Crystal  Space group  Case  experiment  Method  Remark  Result
GdMn2Co9Ni  Imm2, #44  -  -  PBE+U  -  highest spin magnetic moment among all atomic sites 7.030 μB
Mn2PtPd  Pmmm  +1.2% uniaxial strain along [100]  unstrained Mn2PtPd (alloy, P4/mmm): ordered moment = 4.09 μB (for Mn, 296 K, neutron powder diffraction)  GGA-PBEsol  -  highest spin magnetic moment among all atomic sites 3.565 μB; strain energy per atom 1.146 meV/atom; uniaxial stress (+ tensile, − compressive) 2.287 GPa
WMoZn12  R-3m, #166  -4.5% biaxial strain in the (0001) plane  -  GGA-PBEsol  -  highest spin magnetic moment among all atomic sites 0.000 μB
Sr2NiMoO6  Fm-3m  -2% biaxial strain in the (001) plane  unstrained Sr2NiMoO6 (I4/m): ordered moment = 1.92 μB (for Ni, 2 K, neutron powder diffraction)  GGA-PBEsol  -  highest spin magnetic moment among all atomic sites 1.545 μB; strain energy per atom 9.371 meV/atom; mean in-plane normal stress in the tension-positive convention -6.348 GPa
CdNiCl4  I-4  on the lattice of CdZnCl4  -  PBE+U  -  highest spin magnetic moment among all atomic sites 1.553 μB
EuIn2Si2  P4mm  -  -  GGA-PBE  -  highest spin magnetic moment among all atomic sites 6.754 μB
CdNiO2  R-3m, #166  -  -  GGA-PBE  -  highest spin magnetic moment among all atomic sites 1.505 μB
Mn2AsCl  P4mm, #99  +1.2% biaxial strain in the (001) plane  -  rev-vdW-DF2  -  highest spin magnetic moment among all atomic sites 3.516 μB; strain energy per atom 0.438 meV/atom; mean in-plane normal stress in the tension-positive convention 0.462 GPa
La2FeO4  Fmmm, #69  -  -  HSEsol  not the ground state  highest spin magnetic moment among all atomic sites 3.540 μB
In6CrSn2O9  Fm-3m  -  -  PBE+U  -  highest spin magnetic moment among all atomic sites 3.960 μB
InFeF6  P4_2nm, #102  -  -  r²SCAN  -  highest spin magnetic moment among all atomic sites 4.300 μB
Sr2MnS3O9  P-1  -  -  r²SCAN  -  highest spin magnetic moment among all atomic sites 4.560 μB
Cu2CoMnO4  I-4m2, #119  +1% biaxial strain in the (001) plane  -  LDA+U  -  highest spin magnetic moment among all atomic sites 3.958 μB
MnFeC2O6  R-3, #148  -  -  GGA-PBEsol  -  highest spin magnetic moment among all atomic sites 4.097 μB
TiBiAl2O6  R3, #146  -  -  WC  -  highest spin magnetic moment among all atomic sites 0.650 μB
Sr2YCo13B2  P6/mmm, #191  -  -  GGA-PBE  -  highest spin magnetic moment among all atomic sites 1.740 μB
VFeP2S6  C2  -  -  r²SCANh  -  highest spin magnetic moment among all atomic sites 3.413 μB
Ca2TiMnO6  P4/mmm, #123  -  -  RPBE  not the ground state  highest spin magnetic moment among all atomic sites 2.710 μB
YHo3N4  Pm-3m, #221  -  -  r²SCAN  -  highest spin magnetic moment among all atomic sites 3.941 μB
MnS (manganese(II) sulfide)  I-4m2, #119  -  MnS (α, Fm-3m): ordered moment = 5 μB (for Mn, 4.2 K)  GGA-PBEsol  -  highest spin magnetic moment among all atomic sites 3.642 μB
Cr2CdBi  Fmmm, #69  -  -  GGA-PBE  -  highest spin magnetic moment among all atomic sites 3.360 μB
Mn3Ta4O13  Cm  -  -  r²SCAN  -  highest spin magnetic moment among all atomic sites 4.490 μB
MnCr2O4  Fd-3m  on the lattice of CuCr2O4  -  revTPSS  -  highest spin magnetic moment among all atomic sites 4.216 μB
MgMnOSe  Pm, #6  -1% biaxial strain in the (010) plane  -  GGA-PBEsol  -  highest spin magnetic moment among all atomic sites 4.068 μB